First-principles data

Formula & Space group & System & Method & Remark & Result & experimental value \\
\hline
Rb2InBiI6 & R-3 & -3.6% biaxial strain in the (11-20) plane & DFT (PBEsol) & - & c-axis lattice parameter 20.16 Å; density ρ 4.669 g cm⁻³; average nearest-neighbor distance 3.180 Å; d$_{min}$(Rb–first shell) 3.637 Å; maximum first-shell Rb–neighbour separation r$_{max}$ 4.012 Å; out-of-plane strain normal to (11-20) 3.687 % & - \\
magnesium cyanamide & R-3m & +1% isotropic strain within the (11-20) plane & r2SCAN meta-GGA & - & c-axis lattice parameter 14.27 Å; density ρ 2.439 g cm⁻³; average nearest-neighbor distance 1.471 Å; d$_{min}$(Mg–first shell) 2.200 Å; maximum first-shell Mg–neighbour separation r$_{max}$ 2.220 Å; out-of-plane strain normal to (11-20) -0.652 % & unstrained MgCN2 (R-3m): a = 3.273, c = 14.128 Å (powder X-ray diffraction) \\
BrGaH & Immm & - & DFT (PBEsol) & doubtful & c-axis lattice parameter 16.18 Å & - \\
CrGa2S4 & P-3m1 & +1.5% biaxial strain in the (0001) plane & r2SCAN+rVV10 & doubtful & c-axis lattice parameter 12.04 Å; out-of-plane strain normal to (0001) -0.910 % & - \\
GeSH2 & Cm & - & rVV10 & doubtful & c-axis lattice parameter 7.393 Å & - \\
rhombohedral arsenic & - & -2% uniaxial strain parallel to [11-20] & r2SCAN+D3(BJ) & doubtful & c-axis lattice parameter 10.79 Å & unstrained As (arsenic structure, R-3m): a = 3.76, c = 10.555 Å (299 K, X-ray diffraction) \\
CaCu2SiS4 & I-42m & - & r2SCAN meta-GGA & doubtful & c-axis lattice parameter 9.075 Å & - \\
CrMo$_3$Ru$_2$ & R-3m & +1.2% isotropic strain within the (11-20) plane & r2SCAN meta-GGA & - & c-axis lattice parameter 12.08 Å; density ρ 10.12 g cm⁻³; average nearest-neighbor distance 2.619 Å; d$_{min}$(Cr–first shell) 2.481 Å; maximum first-shell Cr–neighbour separation r$_{max}$ 2.495 Å; out-of-plane strain normal to (11-20) -0.961 % & - \\
AuMo & Pmmn & - & r2SCAN meta-GGA & doubtful: two programs disagree under PBEsol & c-axis lattice parameter 5.997 Å & - \\
ClH$_6$IO$_2$ & R3m & -1% isotropic strain within the (0001) plane & HSE06+D3 & doubtful: two programs disagree under rVV10 & c-axis lattice parameter 20.74 Å & - \\
Al$_2$AsIn$_3$N$_4$ & R3m & -1% isotropic strain within the (10-10) plane & DFT (PBEsol) & - & c-axis lattice parameter 43.34 Å; density ρ 5.715 g cm⁻³; average nearest-neighbor distance 2.038 Å; d$_{min}$(In–first shell) 2.126 Å; maximum first-shell In–neighbour separation r$_{max}$ 2.177 Å; out-of-plane strain normal to (10-10) 0.888 % & - \\
Fe$_4$Ge$_3$SiY$_2$ & Amm2 & - & DFT (PBEsol) & doubtful & c-axis lattice parameter 9.781 Å & - \\
cobalt distannide & I4/mcm & -1.2% uniaxial strain parallel to [100] & r2SCAN meta-GGA & - & c-axis lattice parameter 5.443 Å; density ρ 9.166 g cm⁻³; average nearest-neighbor distance 2.698 Å; d$_{min}$(Co–first shell) 2.698 Å; maximum first-shell Co–neighbour separation r$_{max}$ 2.722 Å; mean transverse strain ε$_{trans}$ 0.276 % & unstrained CoSn2 (I4/mcm): a = 6.365, c = 5.457 Å (diffraction) \\
InGa3P4 & P3m1 & -3.6% biaxial strain in the (10-10) plane & r2SCAN meta-GGA & - & c-axis lattice parameter 12.51 Å; density ρ 4.530 g cm⁻³; average nearest-neighbor distance 2.332 Å; d$_{min}$(Ga–first shell) 2.300 Å; maximum first-shell Ga–neighbour separation r$_{max}$ 2.387 Å; out-of-plane strain normal to (10-10) 2.309 % & - \\
Cd$_4$MgO$_5$ & I4/m & +2% isotropic strain within the (100) plane & HSE06 hybrid DFT & - & c-axis lattice parameter 4.712 Å; density ρ 7.296 g cm⁻³; average nearest-neighbor distance 2.218 Å; d$_{min}$(O–first shell) 2.133 Å; maximum first-shell O–neighbour separation r$_{max}$ 2.531 Å; out-of-plane strain normal to (100) -1.945 % & - \\
LiAgGa2Te4 & I-4 & +2.4% uniaxial strain along [110] & HSE06 hybrid DFT & - & c-axis lattice parameter 11.82 Å; density ρ 5.176 g cm⁻³; average nearest-neighbor distance 2.673 Å; d$_{min}$(Li–first shell) 2.762 Å; maximum first-shell Li–neighbour separation r$_{max}$ 2.784 Å; mean transverse strain ε$_{trans}$ -0.724 % & - \\
CdZnGeSe4 & I-4 & -2.4% uniaxial strain along [100] & r2SCAN meta-GGA & - & c-axis lattice parameter 11.82 Å; density ρ 5.249 g cm⁻³; average nearest-neighbor distance 2.433 Å; d$_{min}$(Se–first shell) 2.379 Å; maximum first-shell Se–neighbour separation r$_{max}$ 2.642 Å; mean transverse strain ε$_{trans}$ 1.026 % & - \\
CaNiF6 & R-3 & - & DFT (PBEsol) & - & c-axis lattice parameter 13.93 Å; density ρ 3.449 g cm⁻³; average nearest-neighbor distance 1.845 Å & - \\
Mn$_2$Sb$_2$Yb & P-3m1 & - & DFT (PBEsol) & doubtful & c-axis lattice parameter 7.119 Å & a = 4.526, c = 7.445 Å (X-ray diffraction) \\
MgCdPbZnSe4 & I-4 & -1% uniaxial strain along [110] & r2SCAN meta-GGA & - & c-axis lattice parameter 11.76 Å; density ρ 5.238 g cm⁻³; average nearest-neighbor distance 2.561 Å; d$_{min}$(Se–first shell) 2.459 Å; maximum first-shell Se–neighbour separation r$_{max}$ 2.948 Å; mean transverse strain ε$_{trans}$ 0.470 % & - \\
ErRbTe$_2$ & R-3m & - & DFT (PBEsol) & doubtful & c-axis lattice parameter 25.39 Å & - \\
I$_6$Na$_2$Pt & R-3 & -3% uniaxial strain parallel to [11-20] & r2SCAN+D3(BJ) & - & c-axis lattice parameter 19.19 Å; density ρ 5.359 g cm⁻³; average nearest-neighbor distance 2.792 Å; d$_{min}$(Na–first shell) 3.112 Å; maximum first-shell Na–neighbour separation r$_{max}$ 3.193 Å; mean transverse strain ε$_{trans}$ 0.972 % & - \\
YNi2B2C & I4/mmm & -2.4% biaxial strain in the (100) plane & r2SCAN meta-GGA & - & c-axis lattice parameter 10.16 Å; density ρ 6.345 g cm⁻³; average nearest-neighbor distance 1.831 Å; d$_{min}$(Y–first shell) 2.487 Å; maximum first-shell Y–neighbour separation r$_{max}$ 2.487 Å; out-of-plane strain normal to (100) 2.295 % & unstrained YNi2B2C (I4/mmm): a = 3.527, c = 10.553 Å (100 K) \\
CuSr$_2$Zn & R3m & +3.6% uniaxial strain parallel to [11-20] & r2SCAN meta-GGA & - & c-axis lattice parameter 23.75 Å; density ρ 3.812 g cm⁻³; average nearest-neighbor distance 2.840 Å; d$_{min}$(Zn–first shell) 2.495 Å; maximum first-shell Zn–neighbour separation r$_{max}$ 2.562 Å; mean transverse strain ε$_{trans}$ -1.271 % & - \\